Calculated properties

PBEsol predicts that Sn2HgBi2 (P4/mbm) has a formation energy of 0.1 eV per atom.
HSE12 gives a sheet of alpha-ZrI2 (P21/m) (2 layers) an electron affinity of 3.6 eV.
SOGGA gives Ta5WRu4 (P4/mmm) a density of states within about 0.2 eV of the Fermi level of 1.016 states/eV per atom.
HSE06 gives a (100)-oriented surface of V3W2Mo3 (Immm) (film thickness 4.6 Å) a theoretical band gap of 0.0 eV.
TM predicts that the (100) surface of Co3Pd (I4/mmm) (7.2 Å film) (remark: doubtful: it includes the strain energy of another functional's geometry) has a surface energy of 2.6 J/m².
BEEF-vdW gives the (001) surface of Ir8Pd (I4/mmm) (5.7 Å film) (remark: doubtful: it includes the strain energy of another functional's geometry) a surface energy of 2.7 J/m².
HISS predicts that the neutral point defect Ga_P (site 1 of 4) in GaAl5P4As2 (P3m1) (36-atom host supercell) (remark: doubtful: the moment doesn't fit the electron count, so bands are partly filled on this k-mesh) has a theoretical widest gap near the Fermi level of 0.725 eV, a theoretical gap between filled and empty levels of 0.000 eV, a net spin moment of the cell of 1 μB and a largest spin moment on one atom of 0.175 μB.
HSE06 gives the point defect Mn_Ru in FeSi-type RuGe (1/16 substitution) a theoretical widest gap near the Fermi level of 0.422 eV, a theoretical gap between filled and empty levels of 0.422 eV, a net spin moment of the cell of 5 μB and a largest spin moment on one atom of 4.105 μB. When undoped RuGe (B20 cubic, P213) is measured, the band gap is 0.15 eV (ceramic, electrical resistivity).
r2SCAN+SOC predicts that the point defect Cd_Mg in MgRh6SiAs3 (P-6m2) (doped with 25% cadmium) has a density of states within about 0.4 eV of the Fermi level of 0.437 states/eV per atom.
HSE06 predicts that a (110)-oriented surface of WAl (P4/nmm) (film thickness 11.5 Å) (remark: doubtful: it includes the strain energy of another functional's geometry) has a surface energy of 2.2 J/m².
r²SCAN gives the point defect P_Se in parkerite-type Rh3Bi2Se2 (doped with 25% phosphorus) a density of states within about 0.4 eV of the Fermi level of 0.467 states/eV per atom.
r²SCAN predicts that a neutral vanadium-on-Mo antisite in Ta2VMoC2 (P3m1) (24-atom supercell, elemental reference states) has a formation energy of -0.5 eV.
r²SCAN predicts that a neutral Hf vacancy (site 2 of 3) in Hf3Zr2CN4 (R3m) (30-atom cell) has a density of states within about 0.4 eV of the Fermi level of 0.229 states/eV per atom.
LDA predicts that the neutral point defect Zn_i in SrZn4Si3 (P4/mmm) (32-atom supercell, elemental reference states) (remark: doubtful: it includes the strain energy of another functional's geometry) has a formation energy of 1.1 eV.
r2SCAN+rVV10 predicts that CsRbAu2S4 (P4/m) has an energy of mixing from RbAuS2 and CsAuS2 in the P4/mbm structure of 1.549 meV/atom.
r²SCAN predicts that the point defect Se_O (site 1 of 5) in BaMgTe2O7 (Ama2) (1/28 substitution) (remark: doubtful: the cell isn't fully relaxed) has a substitution energy of 3.0 eV.
r²SCAN gives an ultrathin sheet of Sb3AsS6 (remark: doubtful) an electron affinity of 4.4 eV.
LDA gives a (100)-oriented surface of Cu2InSn (Pmmn) (film thickness 6.1 Å) a work function of 4.2 eV.
HISS predicts that a (100)-oriented surface of Fe8Pt (I4/mmm) (film thickness 12.8 Å) has a density of states within about 0.2 eV of the Fermi level of 0.262 states/eV per atom, a spin polarisation near the Fermi level of -25.52 % and a largest spin moment on one atom of 3.357 μB.
HSE06 gives 3R delafossite YCuO2 a theoretical widest gap near the Fermi level of 3.962 eV and a theoretical gap between filled and empty levels of 3.962 eV. In experiments on YCuO2 (phase not stated), the optical gap is 3.5 eV.
PBEsol gives the (110) surface of CaAgGa4 (C2/m) (5.1 Å film) a theoretical band gap of 0.0 eV.
PBEsol gives ZrNiCuAl (P-6m2) a theoretical band gap of 0.0 eV.
MACE-MPA-0 (machine-learned potential) gives La2Rh2In3 (C2/m) a formation energy of -0.7 eV per atom.
HSE06 predicts that Ru substituting for Mg (site 1 of 2) in β-MgMoO4 (C2/m) (1 in 4) has a theoretical gap between filled and empty levels of 2.492 eV.
PBEsol gives Mo3SiGe5 (C2) a formation energy of -0.3 eV per atom.
PBEsol gives the neutral point defect Sb_As in In4N2AsSb (Pmm2) (32-atom host supercell) a density of states within about 0.4 eV of the Fermi level of 0.312 states/eV per atom.
PET-MAD-S 1.6 (machine-learned potential) gives the point defect I_Te (5-fold site) in La4Te7 (Cmm2) (1/21 substitution) a substitution energy of -0.1 eV.
PBEsol gives a (010)-oriented surface of Ba2CaMoO6 (C2/m) (film thickness 8.8 Å) an ionization energy of 5.3 eV.
HSE06 gives the point defect Mg_Cu in L12 AuCu3 (Pm-3m) (1/24 substitution) a substitution energy of -0.6 eV.
PET-OMat-S (machine-learned potential) gives InGa6P2N2Sb3 (Cm) (remark: doubtful: the cell and its end members may not have kept one structure) an energy of mixing from InGa6P4Sb3 and InGa6N4Sb3 in the Cm structure of 49.81 meV/atom.
r²SCAN predicts that a (10-10)-oriented surface of LiSnS2 (R-3m) (film thickness 4.3 Å) (remark: doubtful: a label or description may not fit the structure that was computed) has a surface energy of 0.3 J/m².
HSE06 predicts that MgTl2SiSe4 (I-42m) has a lattice constant a of 8.146 Å, a lattice constant c of 6.559 Å, a density of 5.930 g/cm³, a mean distance to the nearest neighbour of 2.577 Å and a shortest distance between two atoms of 2.290 Å.